Task: estimate the DFT-LDA result for ordered Hf₀.₂₅Ti₀.₇₅O₂ (space group C222, #21).
Answer: calculated band gap E_g 2.2 eV

Q: What does DFT (PBE) give for BAlSb2 (space group R3m)?
A: The G_H is 39.77 GPa, the Hill-averaged Young's modulus is 98.25 GPa, the single-crystal elastic constant C11 is 110.0 GPa, the single-crystal elastic constant C12 is 31.86 GPa, the single-crystal elastic constant C13 is 31.39 GPa and the single-crystal elastic constant C33 is 153.5 GPa.

Task: estimate the DFT (PBE) result for HfZr3O8 (space group P-4m2) (-1.5% biaxial strain in the (001) plane).
Answer: a-axis lattice constant 3.560 angstrom, c lattice constant 10.61 angstrom, ρ 7.165 g cm⁻³, mean nearest-neighbour distance 2.061 angstrom, shortest Hf–neighbor distance in the first coordination shell 2.053 angstrom and largest Hf–ligand distance in the first coordination shell 2.053 angstrom

Q: What does DFT (PBE) give for RbO₄I (space group F4̄3m, #216)?
A: The cell volume per atom is 26 Å3/atom.
In the lab, RbO4I (I41/a) shows a volume of 19.04 Å³/atom (diffraction).

Q: What does MACE-MPA-0 (machine-learned potential) give for a sheet of CdI2 (+4% biaxial strain in its plane)?
A: The energy relative to the unstrained structure is 14.58 meV per atom and the avg. in-plane σ_2D (tension > 0) is 0.999 N/m.

Q: What does PBE+D3(BJ) give for B8N6PAs (space group Pmm2)?
A: The a-axis lattice constant is 2.695 angstrom, the unit-cell edge length b is 13.20 angstrom, the c lattice constant is 4.779 angstrom, the ρ is 2.700 g cm⁻³, the mean nearest-neighbour distance is 1.523 angstrom and the shortest N–neighbor distance in the first coordination shell is 1.359 angstrom.

Q: What does DFT (PBE) give for AlB₂ (space group P6/mmm, #191) (-1.5% (0001) biaxial strain)?
A: The electronic DOS in a window of about ±0.2 eV centered on the Fermi energy is 0.124 states/eV per atom, the energy relative to the unstrained structure is 8.306 meV per atom and the avg. in-plane stress (+ = tension) is -10.25 GPa.

Task: estimate the DFT-LDA result for ordered ZnSe₀.₅Te₀.₅ (space group P4̄m2, #115) (remark: without LO-TO splitting).
Answer: ω_max(Γ) 206 cm^-1

Task: estimate the DFT (PBE) result for ordered Mg₀.₅Zn₀.₅O (space group P4̄m2, #115) (+2% (001) biaxial strain).
Answer: lattice strain Δd/d_0 of the (001) planes -3.173 %

Task: estimate the DFT (PBEsol) result for rock-salt AgBr (space group Fm3̄m, #225) (NaCl-type starting structure).
Answer: formation energy -0.4 eV atom⁻¹
In experiments on it, the formation enthalpy is -23.78 kcal/mol, or -0.5156 eV/atom (298.15 K).

Task: estimate the PET-MAD-S 1.6+D3(BJ) (machine-learned potential) result for CaV2O6 (space group Fm-3m).
Answer: cell volume per atom 11 Å3/atom

Task: estimate the PET-OMat-S (machine-learned potential) result for PbHgSeTe (space group P3m1).
Answer: formation energy -0.3 eV atom⁻¹

Q: What does PW91 give for a freestanding sheet of Sb₂Se₃?
A: The calculated minimum direct energy gap is 0.878 eV.

Task: estimate the WC result for Mo₃TaN₄ (space group R3̄m, #166).
Answer: electronic DOS in a window of about ±0.2 eV centered on the Fermi energy 0.660 states/eV per atom

Task: estimate the RPBE result for a freestanding sheet of ordered Hf₀.₆Zr₀.₄S₂ (+1.5% uniaxial strain along the shortest lattice vector, other dimensions fixed).
Answer: electron affinity 5.1 eV

Task: estimate the vdW-DF-cx result for NbTiSr₂O₆ (space group P4/mmm, #123).
Answer: electronic DOS in a window of about ±0.2 eV centered on the Fermi energy 0.209 states/eV per atom